Within r²SCAN+D3, phenakite (Be2O4Si) is found to have a bulk modulus K of 194 GPa. As measured, Be2O4Si (R-3) has a bulk modulus of 212.8 GPa (isotropic average of measured elastic constants). Within optB86b-vdW, Bi12TiO20 (I23) is found to have a bulk modulus K of 61 GPa. beta-GaLiO2 was studied in rev-vdW-DF2, where its bulk modulus K equals 90 GPa. Within r²SCAN0, half-Heusler CoHfSb is found to have a bulk modulus K of 166 GPa. Within rVV10, hexagonal B2Re is found to have a bulk modulus K of 329 GPa. As measured, B2Re (P63/mmc) has a bulk modulus of 383 GPa (hexagonal B2Re type, 295 K, resonant ultrasound spectroscopy). rock-salt LaS (Fm-3m, No. 225) was studied in r²SCAN+D4, where its bulk modulus K equals 87 GPa. Measurements on it find a bulk modulus of 83 GPa (fcc). CoFe2O4 (Imma, No. 74) was studied in GGA-PBEsol, where its bulk modulus K equals 184 GPa. Experimentally, CoFe2O4 (inverse spinel, Fd-3m) has a bulk modulus of 179.4 GPa (298 K, reciprocal of compressibility). Within r²SCANh, LaPO4 (P21/c) is found to have a bulk modulus K of 118 GPa. As measured, it has a bulk modulus of 125 GPa (single crystal, high-pressure single-crystal X-ray diffraction).